crystal  space group  system  method  remark  result  experiment
HgCdTe2  R3m  -  r²SCAN  -  bulk modulus B0 40 GPa  -
Na2O8V3  P4bm, tetragonal  -  r²SCAN  -  magnetization M 0.08 μB/atom  -
TaAl3  Cmmm  -  LAK  -  N(E) within ~0.2 eV of EF 0.443 states/eV per atom; average band velocity magnitude at EF 5.973 10⁵ m/s  -
Ga2InN3  Cm, monoclinic  -3% uniaxial strain along [010]  PBEsol  doubtful  direction-averaged hole mass mh (harmonic mean) 0.221 m₀  -
N4NbO4Ta3  Cm, monoclinic  +2% biaxial strain in the (001) plane  vdW-DF-C09  -  CBM effective mass 1.18 m₀  -
HfMnO6Sr2  P4/mmm, tetragonal  -3% uniaxial strain along [001]  PBE  not the ground state  V/N 12.6 Å3/atom  -
Al3N8Sc5  R-3m, rhombohedral  -  PET-MAD-S 1.6 (machine-learned potential)  -  V/N 10.1 Å3/atom  -
NbMoS3Se  -  sheet, +0.75% uniaxial strain along a shortest lattice vector  MACE-MPA-0 (machine-learned potential)  -  E_strain 0.486 meV atom⁻¹; in-plane uniaxial stress (+ tensile, − compressive) 0.674 N/m  -
BrOV  -  sheet, +4% uniaxial strain along a shortest lattice vector  PBE  -  WF 5.04 eV  -
Hg2SeTe  R3m  -1% uniaxial strain along [0001]  PBE  -  V/N 33.6 Å3/atom  -
Pb2SSe  R-3m, rhombohedral  +3% biaxial strain in the (0001) plane  PBEsol  without LO-TO splitting  top zone-centre optical mode 180 cm-1  -
YAl2Ge2  P-3m1  -  PBE  -  N(E) within ~0.2 eV of EF 0.312 states/eV per atom; ħω_p (directional average) 4.657 eV; ωp (basal plane) 5.544 eV; ħω_p,c 1.892 eV; directionally averaged resistivity–mean free path product 18.31 10⁻¹⁶ Ω m²; in-plane ρλ product 13.15 10⁻¹⁶ Ω m²  -
Al2Si2Sr  P-3m1, trigonal  at 2 GPa  r²SCAN  -  V/N 21.9 Å3/atom  -
CdS2Zn  P-4m2, tetragonal  -1% uniaxial strain along [110]  LDA  -  V/N 21.2 Å3/atom  -
HfPtS4  P2/m  -3.6% biaxial strain in the (100) plane  PBE  doubtful  CBM effective mass 0.62 m₀  -
La2NiO4  Fmmm  +3% shear strain between [110] and [001]  PBE  -  highest spin magnetic moment among all atomic sites 1.260 μB; E_strain 2.406 meV atom⁻¹; shear stress component 1.896 GPa  unstrained La2NiO4 (P42/ncm): ordered moment 1.7 μB (for Ni, roughly)